Simulation summary

tetragonal LaAu2Ge2 (I4/mmm) by r2SCAN → a-axis lattice constant 4.467 angstrom, lattice parameter c 10.49 angstrom; vs lab value: a = 4.422, c = 10.45 Å (ThCr2Si2-type tetragonal, 300 K, powder XRD)